DFT results

Task: estimate the DFT (PBE) result for Hg_{Al} in ScGaAlN3 [I4mm] (1-in-5 doping, with -2% equibiaxial strain parallel to (001)) (remark: doubtful: the moment doesn't fit the electron count, so bands are partly filled on this k-mesh).
Answer: calculated largest gap near EF 0.784 eV and calculated energy gap between occupied and unoccupied states 0.000 eV

Q: What does optB88-vdW give for Si_{Ga} in wurtzite gallium phosphide [P6_3mc] (1 of 18 replaced)?
A: The calculated largest gap near EF is 1.208 eV and the calculated energy gap between occupied and unoccupied states is 0.000 eV.
Measurements on GaP (wurtzite, P63mc) find a band gap of 2.13 eV (nanostructure, 4 K).

Task: estimate the r²SCAN+rVV10 result for ZrSn2S6 [P-3m1].
Answer: calculated largest gap near EF 1.173 eV and calculated energy gap between occupied and unoccupied states 1.173 eV

Q: What does HSEsol give for stishovite (SiO2) [P42/mnm] (under +1% of biaxial strain in the (001) plane)?
A: The calculated largest gap near EF is 7.284 eV and the calculated energy gap between occupied and unoccupied states is 7.284 eV.
When unstrained SiO2 (P42/mnm) is measured, the optical gap is 8.75 eV (single crystal, 290 K, optical absorption threshold).

Task: estimate the HSE06@PBE result for N_{O} (next to 4 Al) in Al4SiO8 [C2/m] (6.25% N substitution).
Answer: calculated largest gap near EF 3.621 eV, calculated energy gap between occupied and unoccupied states 2.054 eV, total magnetic moment per cell 1 μB and highest spin magnetic moment among all atomic sites 0.241 μB
As measured, undoped Al4SiO8 (mullite, Pbam) has a band gap of 7.7 eV (single crystal, 2:1-mullite).

Q: What does HSE03 give for neutral Vac_{Si} (site 4 of 5) in SnSi5N8 [Pm] (28-atom supercell) (remark: doubtful: the cell, or its vacuum, may be too small for this result)?
A: The calculated largest gap near EF is 2.092 eV, the calculated energy gap between occupied and unoccupied states is 1.035 eV, the total magnetic moment per cell is 2 μB and the highest spin magnetic moment among all atomic sites is 0.522 μB.

Q: What does DFT (PBE) give for Al substituting for Ti (site 1 of 2) in Ti5SiN8 [I-4] (1 in 10) (remark: doubtful: the moment doesn't fit the electron count, so bands are partly filled on this k-mesh)?
A: The calculated largest gap near EF is 1.265 eV and the calculated energy gap between occupied and unoccupied states is 0.000 eV.

Task: estimate the r²SCAN+rVV10 result for magnesium indium selenide (MgIn2Se4) [R-3m].
Answer: calculated largest gap near EF 0.768 eV and calculated energy gap between occupied and unoccupied states 0.768 eV

Task: estimate the DFT (PBEsol) result for neutral Vac_{Li} (site 1 of 2) in Li2ZrTeO6 [R3] (40-atom supercell).
Answer: calculated largest gap near EF 3.070 eV and calculated energy gap between occupied and unoccupied states 0.000 eV
Experiment gives undoped Li2ZrTeO6 (R3) a band gap of 4.06 eV.

Task: estimate the hybrid DFT (HSE06) result for neutral Vac_{Ta} in scandium tantalate (ScTaO4) [C2/c] (24-atom supercell).
Answer: calculated largest gap near EF 2.259 eV, calculated energy gap between occupied and unoccupied states 0.375 eV, total magnetic moment per cell 5 μB and highest spin magnetic moment among all atomic sites 1.054 μB

Task: estimate the PBE+D3 result for neutral H_{i} in SnSiO4 [C222_1] (24-atom supercell).
Answer: calculated largest gap near EF 1.802 eV and calculated energy gap between occupied and unoccupied states 0.286 eV

Q: What does DFT (PBEsol) give for neutral Vac_{Al} in SrAl2B2O7 [R32] (36-atom supercell)?
A: The calculated largest gap near EF is 4.097 eV and the calculated energy gap between occupied and unoccupied states is 0.025 eV.

Q: What does HSE06@PBE give for neutral F_{i} in HfZrGe2O8 [C2] (24-atom supercell)?
A: The calculated largest gap near EF is 4.368 eV, the calculated energy gap between occupied and unoccupied states is 1.105 eV, the total magnetic moment per cell is 1 μB and the highest spin magnetic moment among all atomic sites is 0.194 μB.

Q: What does mBJ give for Sn_{Ga} in AlGa3Sb4 [P-43m] (1 of 12 replaced)?
A: The calculated largest gap near EF is 0.707 eV and the calculated energy gap between occupied and unoccupied states is 0.000 eV.

Task: estimate the DFT (r2SCAN) result for In_{Sn} in chalcopyrite zinc tin phosphide (1 of 8 replaced).
Answer: calculated largest gap near EF 1.222 eV and calculated energy gap between occupied and unoccupied states 0.000 eV
In the lab, undoped ZnSnP2 (chalcopyrite, I-42d) shows a band gap of 1.6 eV.

Q: What does PBE0 give for a neutral Al vacancy (site 2 of 5) in InAl5N6 [P3m1] (48-atom cell) (remark: doubtful: the moment doesn't fit the electron count, so bands are partly filled on this k-mesh)?
A: The calculated largest gap near EF is 2.254 eV, the calculated energy gap between occupied and unoccupied states is 0.000 eV, the total magnetic moment per cell is 2 μB and the highest spin magnetic moment among all atomic sites is 0.434 μB.

Task: estimate the PW91 result for neutral Al_{i} in cesium aluminate (CsAlO2) [Fd-3m] (32-atom supercell).
Answer: calculated largest gap near EF 1.681 eV and calculated energy gap between occupied and unoccupied states 0.716 eV

Task: estimate the hybrid DFT (HSE06) result for magnesium oxide (MgO) [R-3m] (-2.4% biaxial strain in the (111) plane).
Answer: calculated largest gap near EF 6.530 eV and calculated energy gap between occupied and unoccupied states 6.530 eV
As measured, unstrained MgO (Fm-3m) has a band gap of 7.7 eV (direct, optical).

Q: What does HSEsol give for Pb2SnBr2I4 [P3m1]?
A: The calculated largest gap near EF is 2.674 eV and the calculated energy gap between occupied and unoccupied states is 2.674 eV.

Q: What does HSE06@PBE give for a neutral Mg-on-Zn antisite (site 1 of 2) in Mg5Zn3O8 [P-1] (32-atom cell)?
A: The calculated largest gap near EF is 4.347 eV and the calculated energy gap between occupied and unoccupied states is 4.347 eV.

Q: What does HSE06@PBE give for neutral Ge_{Si} in GeSiO4 [Cmmm] (48-atom supercell)?
A: The calculated largest gap near EF is 4.571 eV and the calculated energy gap between occupied and unoccupied states is 4.571 eV.

Task: estimate the DFT (r2SCAN) result for I_{Te} in cadmium telluride (CdTe) (1 of 16 replaced) (remark: doubtful).
Answer: calculated largest gap near EF 1.124 eV
In the lab, undoped CdTe (F-43m) shows a band gap of 1.45 eV (bulk).

Task: estimate the HSE06@PBE result for neutral S_{Se} in Zn2SSe [R3m] (28-atom supercell).
Answer: calculated largest gap near EF 2.653 eV and calculated energy gap between occupied and unoccupied states 2.653 eV

Q: What does HSE06@PBE give for rooseveltite (bismuth arsenate)?
A: The calculated largest gap near EF is 4.798 eV and the calculated energy gap between occupied and unoccupied states is 4.798 eV.

Task: estimate the HSE06@PBE result for Li2TaNbO6 [R3].
Answer: calculated largest gap near EF 5.463 eV and calculated energy gap between occupied and unoccupied states 5.463 eV

Task: estimate the DFT (PBE) result for HfZr3O8 [I-42m].
Answer: calculated largest gap near EF 4.173 eV and calculated energy gap between occupied and unoccupied states 4.173 eV

Task: estimate the DFT (r2SCAN) result for LaYTa2O8 [C2].
Answer: calculated largest gap near EF 4.468 eV and calculated energy gap between occupied and unoccupied states 4.468 eV

Task: estimate the revPBE result for Hf2GeSiO8 [I-4].
Answer: calculated largest gap near EF 4.605 eV and calculated energy gap between occupied and unoccupied states 4.605 eV

Task: estimate the HSE06@PBE result for In2Si2O7 [C2/m].
Answer: calculated largest gap near EF 4.657 eV and calculated energy gap between occupied and unoccupied states 4.657 eV

Task: estimate the DFT (LDA) result for neutral Vac_{Si} (site 2 of 2) in kyanite (Al2SiO5) (32-atom supercell).
Answer: calculated largest gap near EF 4.524 eV and calculated energy gap between occupied and unoccupied states 0.000 eV
Experiment gives undoped Al2SiO5 (kyanite, P-1) a band gap of 9.4 eV (300 K, normal-incidence specular reflectance).

Task: estimate the GFN1-xTB (tight binding) result for W2Mo2S7Se [P3m1] (remark: doubtful: it relaxed to a cell whose proportions differ from the given one's by over 8%).
Answer: calculated largest gap near EF 0.653 eV and calculated energy gap between occupied and unoccupied states 0.653 eV

Q: What does DFT (LDA) give for N_{C} in zinc-blende titanium carbide (6.25% N substitution)?
A: The calculated largest gap near EF is 0.243 eV and the calculated energy gap between occupied and unoccupied states is 0.000 eV.